DFT results

Crystal & Space group & Case & Theory & Calculated VBM–CBM gap [eV] & measured \\
\hline
tetragonal Al$_2$BP$_3$ & I$\bar{4}$m2 & - & HSE06 hybrid DFT & 1.59 & - \\
tetragonal Zn$_2$SeTe & P$\bar{4}$m2 & - & PBE0@PBE & 2.60 & ZnSe0.5Te0.5 (alloy, F-43m): band gap = 2.3 eV \\
hexagonal SbI & P6$_3$/mmc & - & HSE06 hybrid DFT & 0.00 & - \\
galena (PbS) & Fm$\bar{3}$m & starting from the halite prototype & GW (G0W0 from PBE) & 0.52 & band gap = 0.4 eV (298 K) \\
MgO & - & - & GW (G0W0 from PBE) & 7.22 & band gap = 8.0 eV (probably optical gap) \\
CaSi2Ge2 & P-3m1 & on the lattice of CaAl2Ge2 & PBE+D3(BJ) & 0.00 & - \\
antifluorite Mg$_2$Pb & - & - & AM05 & 0.00 & - \\
rhombohedral RbLaO$_2$ & R$\bar{3}$m & at 7.5 GPa & AM05 & 3.21 & - \\
cubic ScPd$_2$Al & Fm$\bar{3}$m & same cell size and shape as ScAg$_2$Al & GGA-PBEsol & 0.00 & - \\
rock-salt BaS & - & +1% biaxial strain parallel to (001) & HSE06 hybrid DFT & 3.08 & unstrained BaS (Fm-3m): band gap = 3.88 eV \\
rutile GeO$_2$ & - & - & HSE06@PBE & 3.41 & band gap = 4.68 eV (rutile) \\
tetragonal ScAlN$_2$ & P$\bar{4}$m2 & - & GW (G0W0 from PBE) & 3.24 & - \\